Computed values

PBE gives La2YAlO6 in P3m1 a softest optical mode frequency at q = 0 (negative if unstable) of -158.5 cm^-1, an average high-frequency dielectric constant of 4.733, a long-wavelength refractive index n_∞ averaged over polarisation directions of 2.175 and a birefringence Δn (n_e − n_o) of -0.101. MACE-MPA-0 (machine-learned potential) gives AgSbSeTe in P3m1 (under biaxial strain of +1% in the (0001) plane) a softest optical mode frequency at q = 0 (negative if unstable) of 42.17 cm^-1. PBE predicts that BiFeO3 (bismuth ferrite) in R3c (remark: not the ground state) has a net spin moment of 0.80 μ_B/atom. In experiments on BiFeO3 (perovskite), the saturation moment per atom is 0.01 μB (in a saturating field, 5 K, weak ferromagnetism of canted antiferromagnet, epitaxial film, SQUID magnetometry). PBEsol gives Na2BaNBr in P4/mmm (+3% biaxial strain in the (110) plane) an atomic volume of 25.9 Å³ per atom. PBEsol predicts that MgAg2SiS4 in Aem2 (remark: doubtful) has a directional harmonic mean hole mass ⟨1/m_h*⟩⁻¹ of 0.734 mₑ. PBE gives LuSc3Ga2Al2O12 in R3 (+2.4% [0001] uniaxial strain, lateral dimensions fixed) a softest optical mode frequency at q = 0 (negative if unstable) of 110.1 cm^-1. PBE predicts that WMo3O8 in Cmmm has a theoretical density of 7.379 g/cm³, a ⟨d_NN⟩ of 1.990 Å, a lattice constant a of 6.996 Å, a b-axis lattice constant of 7.016 Å, a c-axis lattice parameter of 5.499 Å and a ⟨d_NN⟩ (Mo site, 6-fold coordination) of 2.039 Å. PBEsol gives zinc-blende AlAs in F-43m (-4.5% biaxial strain in the (110) plane) a theoretical density of 3.912 g/cm³, a ⟨d_NN⟩ of 2.397 Å, a shortest bond length from Al to its first coordination sphere of 2.397 Å, a maximum first-shell bond length around aluminum of 2.438 Å and a relative change in the (110) interplanar spacing of 3.464 %. In experiments on unstrained AlAs (cubic, F-43m), the density is 3.76 g/cm³ (300 K). PBE+D3(BJ) gives Zn2NCl in P3m1 (under biaxial strain of +2% in the (0001) plane) an atomic volume of 17.1 Å³ per atom. PBEsol gives Hf2CuAl3 in Cm (under biaxial strain of -3% in the (001) plane, other dimensions fixed) an average DOS within approximately ±0.2 eV of the Fermi level of 0.375 states/eV per atom and a half-trace of the in-plane stress tensor (compression negative) of -10.81 GPa. PBEsol predicts that ZrSiS (zirconium silicon sulfide) in P4/nmm has an atomic volume of 16.6 Å³ per atom. Experimentally, it has a volume of 16.95 Å³/atom (diffraction). r²SCAN gives InGaAl2AsSb3 in Pm (uniaxial strain ε = -2% along [010]) an atomic volume of 28.6 Å³ per atom. PET-OMat-S (machine-learned potential) gives MoIrSi in F-43m (at the lattice parameters of MoCoSi) (remark: without LO-TO splitting) a top zone-centre optical mode of 390 cm^-1. PET-OMat-S (machine-learned potential) predicts that TaSiC2 in P3m1 (P3m1 order with 38% unlike pairs) has a polycrystalline transverse sound velocity of 3.255 km s⁻¹ and a Debye temperature from elastic constants of 468.6 K. PBEsol gives Mg10TlAs in Amm2 a ΔE_f of -0.05 eV atom⁻¹. optB88-vdW predicts that HfTiN2 in P-6m2 has an atomic volume of 10.6 Å³ per atom. TPSS gives GaAl3B2N6 in P3m1 a calculated E_gap of 2.38 eV. PBE+U predicts that TaNb2VO10 in Pm (at 12 GPa) has a CBM effective mass of 1.40 mₑ. r²SCAN predicts that NbCrGe in P3m1 has an average DOS within approximately ±0.2 eV of the Fermi level of 0.617 states/eV per atom and an average electron speed at the Fermi level of 3.797 10⁵ m/s. LDA predicts that RuNbO4 in Cmmm (remark: doubtful: it includes the strain energy of another functional's geometry) has a ΔE_f of -2.11 eV atom⁻¹. r²SCAN gives HfZrTiN3 in C2/m an atomic volume of 11.1 Å³ per atom. r²SCAN predicts that laurite (ruthenium disulfide) has an atomic volume of 14.9 Å³ per atom. Experimentally, RuS2 (Pa-3) has a volume of 14.72 Å³/atom (diffraction). PBE gives Zr4MnAs in P4/mcc a net spin moment of 0.00 μ_B/atom. SevenNet-l3i5 (machine-learned potential) predicts that K2SbNbO6 in Pm (+4.5% shear strain between [100] and [010]) has a ΔE vs. the undeformed cell of 7.227 meV atom⁻¹ and a shear stress of 3.887 GPa. PBE gives ZrNbN2 in P4/mmm (uniaxial strain ε = -1% along [110]) a softest optical mode frequency at q = 0 (negative if unstable) of 137.3 cm^-1. MACE-MPA-0 (machine-learned potential) gives wurtzite zinc oxide (uniaxial strain ε = +1.6% along [1-100]) (remark: without LO-TO splitting) a top zone-centre optical mode of 499 cm^-1. In the lab, ZnO (P63mc) shows a highest zone-centre phonon of 552 cm⁻¹ (the silent B1 mode, at 10 K, by inelastic neutron scattering, on a single crystal). LDA gives Bi3SbTe6 in R3m (remark: doubtful: the gap is so narrow that the bands may be crossed or inverted) a calculated minimum direct energy gap of 0.082 eV. PBE+U gives CsRb2CrF7 in P4/mbm an atomic volume of 19.3 Å³ per atom. PBE gives CuAl2 (copper dialuminide) in P-3m1 an average DOS within approximately ±0.2 eV of the Fermi level of 0.270 states/eV per atom and an average electron speed at the Fermi level of 9.402 10⁵ m/s. BLYP predicts that a two-dimensional structure of HfSnS4 has an ionization potential of 6.28 eV. PBE predicts that Ga2PCl in Pmn21 (remark: doubtful) has an average high-frequency dielectric constant of 14.19 and a long-wavelength refractive index n_∞ averaged over polarisation directions of 3.766. PBE gives PbZrO3 (lead zirconate) in Pnma an atomic volume of 14.4 Å³ per atom. In the lab, PbZrO3 (Pbam) shows a volume of 14.27 Å³/atom (100 K, diffraction).